Computed values

WMoRu₅Ir (space group Amm2, No. 38) was studied in BLYP, where its N(E) within ~0.2 eV of EF equals 0.851 states/eV per atom. Within PBE, SnSiO₄ (space group C2, No. 5) is found to have a mean atomic volume of 18.8 Å³ per atom. Within MACE-MPA-0 (machine-learned potential), Ta3NbC4 (space group Pm-3m) is found to have a longitudinal wave velocity of the polycrystalline aggregate of 7.187 km/s, an aggregate shear-wave velocity VS of 4.059 km/s and a Debye temperature from elastic wave velocities of 600.1 K. Hf₄ZrC₂N₃ (space group Imm2, No. 44) (+1% biaxial strain in the (001) plane) was studied in PBE, where its calculated band gap equals 0.00 eV. Within LDA, Sc₂BiAlO₆ (space group P6̄m2, No. 187) (at 16 GPa) is found to have a calculated minimum direct energy gap of 1.582 eV. In the lab, SiO2 (P42/mnm) shows a highest zone-centre phonon of 966.2 cm⁻¹ (Raman). beta-cristobalite silicon(IV) oxide (space group Fd3̄m, No. 227) was studied in PBEsol (remark: without LO-TO splitting), where its highest phonon wavenumber at q = 0 (without LO–TO splitting) equals 1189 cm^-1. Experimentally, NaNO3 (R-3c) has a shear modulus of 12 GPa (nitratine, single crystal, 298 K, isotropic average), a C11 of 56.8 GPa (by ultrasonic pulse echo, on a single crystal), a C12 of 18.9 GPa (nitratine, single crystal, 298 K), a C13 of 19.3 GPa (nitratine, single crystal, 298 K) and a C33 of 37.4 GPa (soda niter, single crystal, 298 K). calcite-type nitrate of soda was studied in MACE-MPA-0 (machine-learned potential), where its G_VRH equals 13.01 GPa, its Young's modulus (Voigt–Reuss–Hill average) equals 33.30 GPa, its c11 equals 50.96 GPa, its c12 equals 18.00 GPa, its c13 equals 15.33 GPa and its c33 equals 33.34 GPa. CrNbSe₄ (space group Cmmm, No. 65) was studied in PBEsol, where its mean atomic volume equals 21.4 Å³ per atom. Within PBEsol, TaW2 (space group Fmmm) (+1% uniaxial strain along [100]) is found to have a calculated band gap of 0.00 eV. Within PBE, Cd₃Fe₂As₃P₇ (space group R3m, No. 160) is found to have a magnetic moment per atom of 0.39 Bohr magnetons per atom. Pb₂CuH₆ (space group I4/mmm, No. 139) was studied in PET-OMAD-S (machine-learned potential) (remark: doubtful: it relaxed to a cell whose proportions differ from the given one's by over 8%), where its mean atomic volume equals 10.5 Å³ per atom. Experiment gives unstrained GaS (layered hexagonal, P63/mmc) a highest zone-centre phonon of 359 cm⁻¹ (Raman spectroscopy). Within PET-MAD-S 1.6+D3(BJ) (machine-learned potential), β-GaS (space group P63/mmc) (+3% biaxial strain in the (0001) plane, other dimensions held) (remark: without LO-TO splitting) is found to have a highest phonon wavenumber at q = 0 (without LO–TO splitting) of 347 cm^-1. cubic SrF2 (space group Fm-3m) was studied in HSE06@PBE, where its calculated band gap equals 9.11 eV. CoZn₅O₆ (space group P3m1, No. 156) (+2% biaxial strain in the (0001) plane) was studied in rigid-ion Morse (force field), where its mean atomic volume equals 11.8 Å³ per atom. InAlBN3 (space group P3m1) was studied in LDA, where its ΔHf equals -0.68 eV atom⁻¹. Within SevenNet-0+D3(BJ) (machine-learned potential), Lu₂AsPO₈ (space group I4̄m2, No. 119) (+1.6% biaxial strain in the (100) plane) is found to have an energy relative to the unstrained structure of 6.594 meV/atom and a mean in-plane stress σ∥ (positive = tensile) of 5.305 GPa. Within WC, GeSiO₄ (space group C2, No. 5) is found to have a calculated minimum direct energy gap of 4.380 eV. Within PBEsol, InLiO (space group P4/mmm) (-2.25% biaxial strain in the (001) plane, other dimensions held) is found to have a N(E) within ~0.2 eV of EF of 0.144 states/eV per atom, an energy relative to the unstrained structure of 8.060 meV/atom and a mean in-plane stress σ∥ (positive = tensile) of -4.214 GPa. WTiV₂O₈ (space group P2/m, No. 10) was studied in PET-OMat-S (machine-learned potential), where its mean atomic volume equals 11.1 Å³ per atom. CoCu (space group R3̄m, No. 166) was studied in SevenNet-0 (machine-learned potential), where its bulk modulus B0 equals 152 GPa. Hf₃TiN₄ (space group R3̄m, No. 166) (+1% biaxial strain in the (0001) plane) was studied in PBEsol, where its mean atomic volume equals 11.0 Å³ per atom. BaCaHf2O6 (space group P4/mmm) was studied in B3LYP, where its calculated minimum direct energy gap equals 5.607 eV. Within r2SCAN+D3(BJ), zinc monoxide (ZnO) (space group P6₃/mmc, No. 194) is found to have an energy relative to zinc blende of 288.9 meV/atom. Within PBE+D3(BJ), WMoSe₄ (space group P6̄m2, No. 187) (+2.4% biaxial strain in the (0001) plane, other dimensions held) is found to have a lowest q = 0 optical phonon frequency ν_opt (minus sign if imaginary) of 25.18 cm^-1. ZnGeSi₂P₄ (space group I4̄, No. 82) was studied in PBE, where its ΔHf equals -0.08 eV atom⁻¹. Within CHGNet 0.3.0 (machine-learned potential), Li₂VNbO₆ (space group R3, No. 146) is found to have a c44 of 37.92 GPa, a polycrystalline Poisson's ratio ν (Hill average) of 0.263, a longitudinal wave velocity of the polycrystalline aggregate of 5.846 km/s, an aggregate shear-wave velocity VS of 3.313 km/s and a Debye temperature from elastic wave velocities of 501.6 K. Within SevenNet-0 (machine-learned potential), HfWTi₂C₄ (space group C2/m, No. 12) is found to have a ΔHf of -0.73 eV atom⁻¹. CaHfPd₁₀ (space group P6/mmm, No. 191) was studied in revTPSS, where its N(E) within ~0.4 eV of EF equals 0.743 states/eV per atom. Within PBEsol, LaSiGeTaO₈ (space group I4̄m2, No. 119) (+0.75% biaxial strain in the (100) plane) (remark: doubtful) is found to have a hole effective mass (harmonic mean over directions) of 0.935 m_0. Experiment gives unstrained TaNO (C2/m) a volume of 13.51 Å³/atom (diffraction). TaNO (space group C2/m, No. 12) (+2.25% uniaxial strain along [010]) was studied in PET-OMAD-S+D3(BJ) (machine-learned potential), where its mean atomic volume equals 13.3 Å³ per atom. In experiments on unstrained RbBe2BO3F2 (R32), the optical gap is 8.18 eV (UV absorption edge). Within HSE06@PBE, RbBe2BO3F2 (space group R32) (on the lattice of KBe2BO3F2) is found to have a calculated band gap of 8.02 eV. Mg₂TeS (space group P4̄m2, No. 115) was studied in PET-OMat-S (machine-learned potential), where its mean atomic volume equals 28.3 Å³ per atom.